First-principles data

According to HSE06+D3(BJ), As2SSe2 (R-3m) has a theoretical minimum direct band gap of 0.679 eV. At the HSE06+D3(BJ) level, SbS2 (C2) (fixed AsS2 cell) shows a theoretical minimum direct band gap of 1.748 eV. At the PBEsol level, CrRu2Pb (R-3m) shows a calculated density of 12.59 g/cm³, an average nearest-neighbor distance ⟨d_NN⟩ of 2.701 Å, a lattice parameter a of 4.418 Å, a cell parameter along the c axis of 10.80 Å and a mean bond length between the Pb site and its 8 nearest neighbours of 2.704 Å. According to PBEsol, BeZn3Te4 (beryllium zinc telluride) (R3m) ([1-100]–[0001] shear strain: +6.75%) has a ΔE vs. the undeformed cell of 9.265 meV per atom and a τ of 1.687 GPa. According to rVV10, SbN9 (R-3) (remark: without LO-TO splitting) has a highest optical phonon frequency at Γ of 2107 cm⁻¹. At the r²SCAN+D3(BJ) level, ordered Bi2Te1.5S1.5 (Pmn21) ([010]–[100] shear strain: +0.75%) shows a theoretical minimum direct band gap of 0.999 eV. Measurements on unstrained Bi2Te1.5S1.5 (alloy, R-3m) find a band gap of 0.2 eV (ARPES at 10-80 K). At the MACE-MPA-0+D3(BJ) (machine-learned potential) level, K2CuIrH6 (potassium copper iridium hydride) (P-3m1) ((0001) in-plane biaxial strain of -0.5%) (remark: without LO-TO splitting) shows a highest optical phonon frequency at Γ of 1904 cm⁻¹. At the HSE06 level, ScGa2Al2N5 (scandium gallium aluminum nitride) (R3m) ((0001) in-plane biaxial strain of +0.5%) shows a lattice parameter a of 3.205 Å, a cell parameter along the c axis of 39.28 Å, a calculated density of 4.396 g/cm³, an average nearest-neighbor distance ⟨d_NN⟩ of 1.934 Å, a shortest N nearest-neighbour distance of 1.885 Å and a maximum first-shell N–neighbour separation r_max of 2.123 Å. According to optB88-vdW, K2LiSb (potassium lithium antimonide) (F-43m) (remark: without LO-TO splitting) has a highest optical phonon frequency at Γ of 202 cm⁻¹. According to r2SCAN, HgTl2Cl2 (mercury thallium chloride) (I4/mmm) has a relative permittivity ε_r (electronic contribution, averaged over directions) of 4.087 and a n_avg (long-wavelength limit, mean over directions) of 2.022. According to HSE06, MnNi7 (Fm-3m) has a theoretical band gap of 0.00 eV. According to PBEsol, RbMg4P2Sb (P4/mmm) has a theoretical band gap of 0.86 eV. According to HSE06, the Ba-Ca-Cu-In compound BaCaCuIn (R3m) has a theoretical band gap of 0.00 eV. According to r²SCAN+D3(BJ), indium monosulfide (Pnnm) ((001) in-plane biaxial strain of +1%) has an atomic volume of 24.1 Å³/atom. Experimentally, unstrained InS (Pnnm) has a volume of 23.29 Å³/atom (diffraction). At the HSE06 level, the Rh-In compound Rh3In (I4/mmm) (fixed Pd3In cell) shows a theoretical band gap of 0.00 eV. According to PBEsol, the Pt-Au-In compound Pt2AuIn (P4/mmm) has an electronic density of states near the Fermi level (within about 0.2 eV) of 0.178 states/eV per atom, a mean magnitude of the group velocity on the Fermi surface of 5.061 10⁵ m/s, a polycrystalline shear modulus in the Voigt-Reuss-Hill approximation of 67.07 GPa, a polycrystalline Young's modulus (Hill) of 181.1 GPa, a single-crystal elastic constant C11 of 269.2 GPa and a single-crystal elastic constant C12 of 153.1 GPa.